We ran SCAN on Rh3Ce [Pm-3m] and found that its average volume per atom is 16 Å^3/atom. In experiments on it, the volume is 16.28 Å³/atom (diffraction).
When spinel CdEr2S4 is calculated with BEEF-vdW, the average volume per atom is 25 Å^3/atom. Measurements on it find a volume of 24.42 Å³/atom (diffraction).
When hcp rhenium [P63/mmc] is calculated with BLYP, the average volume per atom is 16 Å^3/atom. Measurements on Re (P63/mmc) find a volume of 14.71 Å³/atom (diffraction).
When molybdenum [Im-3m] is calculated with BLYP, the average volume per atom is 16 Å^3/atom. Experimentally, it has a volume of 15.57 Å³/atom (diffraction).
When LiAlPO5H [P-1] is calculated with PBE, the average volume per atom is 9 Å^3/atom. Experiment gives LiAlPO5H (P-1) a volume of 8.90 Å³/atom (diffraction).
We ran HSE06 on CaGa2O4 [Pna21] and found that its average volume per atom is 13 Å^3/atom. In the lab, it shows a volume of 12.69 Å³/atom (diffraction).
When bytízite (Cu3SbSe3) is calculated with HSE06+D3, the average volume per atom is 20 Å^3/atom. In the lab, Cu3SbSe3 (Pnma) shows a volume of 20.70 Å³/atom (diffraction).
When carbon [Fd-3m] is calculated with BLYP, the average volume per atom is 6 Å^3/atom. When C (Fd-3m) is measured, the volume is 5.67 Å³/atom (313 K, diffraction).
We ran HSE06+D3 on defect chalcopyrite In2HgTe4 and found that its average volume per atom is 33 Å^3/atom. In the lab, In2HgTe4 (I-4) shows a volume of 33.81 Å³/atom (diffraction).
We ran LAK on Ag2KPS4 [I-42m] and found that its average volume per atom is 24 Å^3/atom. Experiment gives it a volume of 22.56 Å³/atom (diffraction).
When ZnYCsSe3 [Cmcm] is calculated with revPBE+D3, the average volume per atom is 29 Å^3/atom. Experimentally, it has a volume of 29.82 Å³/atom (153 K, diffraction).
When CdTmCsTe3 [Cmcm] is calculated with revTPSS, the average volume per atom is 37 Å^3/atom. Experimentally, CdTmCsTe3 (Cmcm) has a volume of 36.54 Å³/atom (293 K, diffraction).